formula & space group & system & experiment & method & remark & result \\
\hline
As$_{4}$Se$_{3}$Te$_{3}$ & Cm, no. 8 & - & As2Se1.5Te1.5 (alloy, amorphous): optical gap 0.94 eV (optical absorption edge) & M06-HF & - & calculated energy gap 4.23 eV \\
BaCd4La & F-43m & - & - & AM05 & - & ΔH$_{f}$ -0.28 eV/atom \\
HfTi$_{2}$Fe$_{3}$Al$_{6}$ & Imm2, no. 44 & - & - & DFT (r2SCAN) & - & mean atomic volume 13.8 A^3/atom \\
I6 In1 Na2 Y1 & #146 & at the lattice parameters of Na2InBiI6 & - & hybrid DFT (HSE06) & without LO-TO splitting & maximum zone-center phonon frequency (no LO-TO splitting) 160 cm-1 \\
Pb2SSe & I41/amd & at 1 GPa & PbS0.5Se0.5 (alloy, Fm-3m) at ambient pressure: band gap 0.33 eV (300 K) & hybrid DFT (HSE06) & - & calculated lowest direct band-gap energy E$_{dir}$ 0.727 eV \\
Al2CO & P-4m2 & - & - & TM & - & mean atomic volume 11.0 A^3/atom \\
Li$_{2}$In$_{2}$SeS$_{3}$ & C2, no. 5 & - & - & DFT (r2SCAN) & - & mean atomic volume 23.7 A^3/atom \\
C11b Ti$_{2}$Pd & - & - & - & r²SCAN+SOC & - & ΔH$_{f}$ -0.47 eV/atom \\
L12 ZrPt$_{3}$ & Pm$\bar{3}$m, no. 221 & (001) in-plane biaxial strain of -1.5% & - & DFT (r2SCAN) & - & mean density of states in a window of roughly ±0.2 eV centred on E$_{F}$ 0.134 states/eV per atom; E(ε) − E(0) 8.894 meV atom⁻¹; avg. in-plane stress (+ = tension) -6.037 GPa \\
SrHOI & P6$_{3}$mc, no. 186 & under an applied pressure of 1.5 GPa & - & evGW0@PBEsol & - & calculated energy gap 5.88 eV \\
Mo$_{2}$RuIr$_{5}$Al$_{4}$ & I4/mmm, no. 139 & - & - & DFT-LDA & - & mean density of states in a window of roughly ±0.4 eV centred on E$_{F}$ 0.328 states/eV per atom \\
BaLaSn$_{2}$O$_{6}$ & Fm$\bar{3}$m, no. 225 & - & - & LDA (VWN) & - & calculated energy gap 0.00 eV \\
GeInSbSe & P3m1 & - & - & HSE06+D3(BJ) & - & calculated energy gap 0.39 eV \\
BaC$_{2}$N$_{2}$S$_{2}$ & C2/c, no. 15 & - & volume 21.29 Å³/atom (diffraction) & PET-OMAD-S (machine-learned potential) & - & mean atomic volume 21.3 A^3/atom \\
Hg4 S1 Se1 Te2 & #38 & - & - & Stillinger-Weber (force field) & without LO-TO splitting & maximum zone-center phonon frequency (no LO-TO splitting) 324 cm-1 \\
CsInBiH & P3m1, no. 156 & - & - & r²SCAN+D3(BJ)-ATM & - & mean atomic volume 33.0 A^3/atom \\
Ba$_{3}$In$_{2}$O$_{5}$Se & P4/mmm, no. 123 & - & - & hybrid DFT (HSE06) & - & calculated energy gap 1.44 eV \\
MgSiF6 & Fm-3m & - & - & DFT (r2SCAN) & doubtful & reciprocal of the direction-averaged inverse hole effective mass 2.791 m_0 \\
Mg$_{3}$GaN & Pm$\bar{3}$m, no. 221 & - & - & DFT (PBEsol) & - & mean atomic volume 15.5 A^3/atom \\
MgBeC4 & Cmmm & - & - & RPA@r²SCAN & doubtful: the cell and its end members may not have kept one structure & ΔE$_{mix}$ vs. P42/mnm MgC$_{2}$ and P42/mnm BeC$_{2}$ 1.028 meV atom⁻¹ \\
Mg$_{6}$La$_{4}$AgAu & Fmm2, no. 42 & - & - & DFT (r2SCAN) & without LO-TO splitting & maximum zone-center phonon frequency (no LO-TO splitting) 261 cm-1 \\
W$_{8}$Hg & I4/mmm, no. 139 & - & - & PET-MAD-S 1.6 (machine-learned potential) & - & mean atomic volume 16.5 A^3/atom \\
K$_{2}$Mg$_{2}$Si$_{2}$O$_{7}$ & P$\bar{3}$1m, no. 162 & - & - & SCAN & - & calculated energy gap 6.08 eV \\
Pd$_{4}$Al$_{7}$In & P$\bar{4}$3m, no. 215 & - & - & PET-OMAD-S (machine-learned potential) & - & transverse wave speed c$_{T}$ in a polycrystalline solid 2.429 km s⁻¹; elastic Debye temperature θ$_{D}$ 313.6 K \\
MgScZr$_{2}$ & P4mm, no. 99 & - & - & hybrid DFT (HSE06) & - & mean density of states in a window of roughly ±0.2 eV centred on E$_{F}$ 0.842 states/eV per atom; Fermi-surface average of v$_{F}$ 2.386 10⁵ m/s \\
TiCoGe & P$\bar{6}$2m, no. 189 & - & - & r²SCAN+rVV10 & - & net spin moment 0.17 μ_B/atom \\
Lu$_{3}$InO$_{4}$F$_{4}$ & P1, no. 1 & - & - & DFT (r2SCAN) & doubtful & reciprocal of the direction-averaged inverse hole effective mass 1.844 m_0 \\
Mg$_{2}$AuRh & P4/mmm, no. 123 & - & - & DFT (r2SCAN) & - & mass density 9.135 g cm⁻³; ⟨d$_{NN}$⟩ 2.748 Å; a-axis lattice constant 4.307 Å; c lattice constant 3.415 Å; average Rh-site bond length (8 nearest neighbors) 2.748 Å \\
hexagonal diamond Si & P63/mmc & +1% uniaxial strain along [0001], other dimensions held & - & modified Tersoff (force field) & - & E(ε) − E(0) 1.246 meV atom⁻¹; uniaxial stress (+ tensile, − compressive) 1.982 GPa \\
NbSiC & P4/nmm, no. 129 & - & - & DFT (PBEsol) & - & (ρλ)_c 4.062 10⁻¹⁶ Ω m² \\
Rh5Al3 & Cmmm & - & - & hybrid DFT (HSE06) & - & calculated energy gap 0.00 eV \\
YMnFeGe$_{2}$ & I$\bar{4}$m2, no. 119 & - & - & hybrid DFT (HSE06) & - & mean atomic volume 18.1 A^3/atom \\